SnHfO4 (Cmmm, #65) was studied in DFT (PBEsol), where its a equals 6.774 Å, its lattice constant b equals 6.825 Å and its cell length c equals 3.195 Å.
Within DFT (PBEsol), silicon substituting for aluminum (Si(Al)) (site 2 of 5) in ordered W0.5Mo0.5Al5 (P312, #149) (1 out of 30) is found to have an a of 4.869 Å, a cell length c of 8.817 Å, an average of the 12 shortest interatomic distances from the doping site of 2.770 Å and a ΔV/V (per-atom volumes) of -0.503 %.
Within DFT (PBE), indium at a substitutional site (In(Ag)) in hcp silver (P63/mmc, #194) (6.25% In substitution) is found to have an a of 2.942 Å, a cell length c of 4.833 Å, an average of the 12 shortest interatomic distances from the doping site of 2.967 Å and a ΔV/V (per-atom volumes) of 1.294 %.
Within DFT (r2SCAN), B substituting for Si (site 4 of 5) in SnSi13 (R3) (1 in 26) is found to have an a of 10.20 Å, a cell length c of 9.485 Å, an average of the 4 shortest interatomic distances from the doping site of 2.122 Å and a ΔV/V (per-atom volumes) of -3.059 %.
InGaS2 (R3m) was studied in PBE+D3(BJ), where its a equals 3.728 Å and its cell length c equals 23.61 Å.
Within DFT (PBE), Ge5Si (I-4m2, #119) is found to have an a of 4.036 Å and a cell length c of 17.14 Å.
Mo4W2TaTi (R-3m, #166) was studied in DFT-LDA, where its a equals 4.423 Å and its cell length c equals 21.66 Å.
B substituting for C (4-fold site) in rhombohedral Al4C3 (R-3m) (under -1.5% of biaxial strain in the (0001) plane, 1 in 12) was studied in DFT (PBEsol), where its a equals 3.289 Å, its cell length c equals 25.40 Å, its average of the 4 shortest interatomic distances from the doping site equals 1.995 Å and its ΔV/V (per-atom volumes) equals 1.222 %.
Within DFT (PBEsol), ordered AlP0.5Sb0.5 (Cm, #8) is found to have an a of 7.110 Å, a lattice constant b of 4.105 Å, a cell length c of 7.152 Å, a D_calc of 3.485 g cm⁻³, a mean nearest-neighbour distance of 2.449 Å and an average distance between P and its 4 nearest neighbours of 2.441 Å.
Te substituting for As (site 3 of 5) in In3Ga4P2As5 (R3m) (6.67% Te) was studied in DFT (r2SCAN), where its a equals 4.129 Å, its cell length c equals 70.78 Å, its average of the 4 shortest interatomic distances from the doping site equals 2.773 Å and its ΔV/V (per-atom volumes) equals 2.056 %.
Within DFT (PBEsol), iodine substituting for tellurium (I(Te)) in NiAs-type chromium monotelluride (5.56% I substitution) is found to have an a of 4.054 Å, a cell length c of 5.987 Å, an average of the 6 shortest interatomic distances from the doping site of 2.869 Å and a ΔV/V (per-atom volumes) of 1.213 %.
Within DFT (PBE), Ge substituting for Al in Ti4AlN3 (P63/mmc) (16.7% Ge) is found to have an a of 2.994 Å, a cell length c of 23.40 Å, an average of the 12 shortest interatomic distances from the doping site of 2.895 Å and a ΔV/V (per-atom volumes) of -0.307 %.
Within r2SCAN+D3(BJ), BiSbSe2Te (R3m, #160) is found to have an a of 4.174 Å and a cell length c of 29.61 Å. Experimentally, BiSbSe2Te (R3m) has a = 4.16, c = 29.41 Å (powder XRD of crushed crystals).
beta-silicon nitride was studied in DFT (PBEsol), where its a equals 7.625 Å, its cell length c equals 2.910 Å, its D_calc equals 3.179 g cm⁻³, its mean nearest-neighbour distance equals 1.736 Å and its average distance between Si and its 4 nearest neighbours equals 1.738 Å. As measured, it has a = 7.607, c = 2.911 Å (β, ceramic, sintered with BeO and MgO additions, X-ray diffraction) and a density of 3.2 g/cm³ (ceramic, hot-pressed, >95% Si3N4).
ordered BiSbSe0.5Te2.5 (C2/m, #12) was studied in PBE+D3(BJ), where its a equals 20.05 Å, its lattice constant b equals 4.283 Å, its cell length c equals 7.427 Å, its D_calc equals 7.237 g cm⁻³, its mean nearest-neighbour distance equals 3.023 Å and its angle β between the conventional lattice vectors a and c equals 97.23 deg.
Within PBE+D3(BJ), phosphorus substituting for selenium (P(Se)) in SiSe2 (silicon diselenide) (C2/c, #15) (1 out of 24) is found to have an a of 11.18 Å, a lattice constant b of 5.782 Å, a cell length c of 5.829 Å, an average of the 2 shortest interatomic distances from the doping site of 2.237 Å and a ΔV/V (per-atom volumes) of -0.859 %.
ordered Ge0.125Si0.875 (R3, #146) was studied in DFT (PBEsol), where its a equals 9.410 Å and its cell length c equals 5.749 Å.
Within DFT (r2SCAN), Sc2MgGeO6 (P21/c, #14) is found to have an a of 5.011 Å, a lattice constant b of 5.329 Å and a cell length c of 8.967 Å.
Phosphorus substituting for sulfur (P(S)) (site 2 of 3) in ordered Mg0.2Hg0.8S (I-4m2, #119) (20% P substitution) was studied in DFT (PBEsol), where its a equals 4.073 Å, its cell length c equals 29.71 Å, its average of the 4 shortest interatomic distances from the doping site equals 2.494 Å and its ΔV/V (per-atom volumes) equals -0.941 %.
vacancy-ordered double perovskite Rb2WCl6 (Fm-3m) was studied in DFT (r2SCAN), where its a equals 9.953 Å, its D_calc equals 3.823 g cm⁻³, its mean nearest-neighbour distance equals 2.629 Å and its average distance between Rb and its 12 nearest neighbours equals 3.521 Å. As measured, it has a = 9.957 Å (293 K, diffraction).
Within DFT (PBEsol), Li3Mg3Hg2 (P-6m2) is found to have an a of 6.044 Å and a cell length c of 4.813 Å.
Hf2Rb2O5 (P4/mmm, #123) was studied in DFT (PBE), where its a equals 4.077 Å and its cell length c equals 9.154 Å.
rutile manganese dioxide was studied in DFT (PBEsol), where its a equals 4.376 Å and its cell length c equals 2.831 Å. Measurements on it find a = 4.396, c = 2.871 Å (β, rutile type).
Within DFT (PBE), zirconium substituting for strontium (Zr(Sr)) in C14 Mg2Sr (P63/mmc, #194) (25% Zr substitution) is found to have an a of 6.274 Å, a cell length c of 10.08 Å, an average of the 16 shortest interatomic distances from the doping site of 3.631 Å and a ΔV/V (per-atom volumes) of -8.739 %.
MgAgSb (magnesium silver antimonide) (I-4m2, #119) (at a (001) biaxial strain of +1.2%) was studied in DFT (PBEsol), where its a equals 4.631 Å and its cell length c equals 6.367 Å.
Within DFT (PBE), ZrOS (zirconium oxysulfide) (P213, #198) is found to have an a of 5.743 Å, a D_calc of 4.883 g cm⁻³, a mean nearest-neighbour distance of 2.260 Å and a minimum nearest-neighbour distance of 2.096 Å. Measurements on ZrOS (P213) find a = 5.701 Å (single crystal, 295 K, single-crystal X-ray diffraction) and a density of 4.87 g/cm³ (cubic).
ordered Cs0.25Rb0.75H (Pm-3m, #221) was studied in DFT (PBEsol), where its a equals 6.027 Å.
Within DFT (PBE), ZrO2 (P42/nmc) (remark: doubtful) is found to have an a of 3.621 Å and a cell length c of 5.283 Å. In experiments on it, a = 3.596, c = 5.177 Å (diffraction).
Within DFT (PBEsol), tin substituting for germanium (Sn(Ge)) in Zr5Ge3 (P63/mcm, #193) (8.33% Sn substitution) is found to have an a of 8.042 Å, a cell length c of 5.581 Å, an average of the 11 shortest interatomic distances from the doping site of 2.993 Å and a ΔV/V (per-atom volumes) of 1.285 %.
Within PBE+D3(BJ), ordered MoS0.25Se1.75 (P3m1, #156) is found to have an a of 3.259 Å and a cell length c of 25.25 Å.
GeSb2S4 (R3m) was studied in rev-vdW-DF2, where its a equals 3.864 Å and its cell length c equals 37.73 Å.
A thin (110)-oriented layer of LaSe (lanthanum monoselenide) (thickness: approx. 8 Å) was studied in DFT (PBEsol), where its a equals 4.257 Å, its lattice constant b equals 6.020 Å, its mean nearest-neighbour distance equals 2.952 Å and its height difference Δz between the highest and lowest atoms equals 6.543 Å.